First-principles data

Hf2VN3 (P2/m) by HSE06 → calculated bandgap energy 0.00 eV
W2SSe3 (P3m1), +1.5% biaxial strain in the (0001) plane, other dimensions held by GW (G0W0 from PBE) (remark: doubtful) → calculated bandgap energy 1.29 eV
SnSi3Ge4 (R3m), -2.25% biaxial strain parallel to (0001), zero out-of-plane strain by GFN1-xTB (tight binding) → calculated bandgap energy 0.00 eV
TiTaNb5N7 (I4mm), +1.2% shear, axes [001] and [100] by PBEsol → calculated bandgap energy 0.00 eV
NiY2O4 (I4/mmm) by r2SCAN+rVV10 → calculated bandgap energy 0.00 eV
Ag3Zn3CdSn (Pmm2), +1.6% biaxial strain parallel to (100), zero out-of-plane strain by PBEsol → calculated bandgap energy 0.00 eV
TiTa (P-6m2) by SCAN → calculated bandgap energy 0.00 eV
Sn2SSe3 (Pm), +2.4% axial strain in the [001] direction by HSE06 (remark: doubtful: the k-points may have missed a band edge, or a crossing of bands) → calculated bandgap energy 1.13 eV
Sr2PbGeO6 (P4/mmm) by revPBE → calculated bandgap energy 0.00 eV
RbAgI2 (P-3m1) by HSE03 → calculated bandgap energy 3.08 eV
KLiTe (P4/nmm), biaxial ε_∥ = -1%, (001) plane by HSE03 → calculated bandgap energy 3.01 eV
Mo3Re7 (P3m1) by TPSS → calculated bandgap energy 0.00 eV
LaYGa2O6 (P4/mmm) by PBE → calculated bandgap energy 3.08 eV
NaFeNb2O6 (P4/mmm), at 2.5 GPa by r²SCAN → calculated bandgap energy 0.00 eV
Sc5InAlN7 (Cm), biaxial ε_∥ = -0.8%, (001) plane by revTPSS → calculated bandgap energy 0.75 eV
wurtzite beryllium telluride by GW (G0W0 from PBE) → calculated bandgap energy 3.06 eV [observed: BeTe (zinc blende, F-43m): band gap = 2.8 eV (300 K, indirect, optical reflection)]
Pb3HfZrTiO9 (P3m1), biaxial ε_∥ = +1%, (0001) plane by PBE0 → calculated bandgap energy 4.80 eV
Mn2SeTe (P-6m2), biaxial ε_∥ = +0.5%, (11-20) plane by LDA → calculated bandgap energy 0.00 eV [observed: Mn2SeTe (alloy, P63mc): band gap = 2.7 eV (film, UV-visible optical transmission)]
Ir3Cu4Al5 (Cmm2) by PBE → calculated bandgap energy 0.00 eV
Ge2Si3O10 (C2) by HSE06@PBE → calculated bandgap energy 6.33 eV
Ba2TiSnO6 (P4/mmm) by PBE0 → calculated bandgap energy 4.81 eV
Cu2HgSiSe4 (I-4), pressure: 4 GPa by PBE0 → calculated bandgap energy 2.07 eV
Sn7C (Amm2) by PBEsol → calculated bandgap energy 0.00 eV
Ga3As2Sb (I-4m2), on the lattice of Al3As2Sb by B3LYP → calculated bandgap energy 1.02 eV